Experiment gives unstrained AgInSe2 (chalcopyrite, I-42d) a band gap of 1.22 eV (13 K, optical absorption). DD-r2SCANH predicts that AgInSe2 in P42/m (+1% uniaxial strain along [100], other dimensions held) has a computed band gap Eg of 4.0 eV.
PBEsol+DMFT gives tetragonal YNi₄Si₆ in I-42m a computed band gap Eg of 0.0 eV.
PET-OMat-S (machine-learned potential) predicts that monoclinic Mg₄In₂AsPN₈ in Pm has a lowest q = 0 optical phonon frequency ν_opt (minus sign if imaginary) of 100.9 cm-1.
Measurements on unstrained SrO (NaCl type, Fm-3m) find a smallest direct gap of 5.79 eV (single crystal, 2 K, direct gap at X point). DD-r2SCANH gives hexagonal SrO in P6₃/mmc (biaxial ε∥ = +2%, (11-20) plane) a computed Eg (direct) of 5.483 eV and a median photon energy hν for optical transitions of 11.05 eV.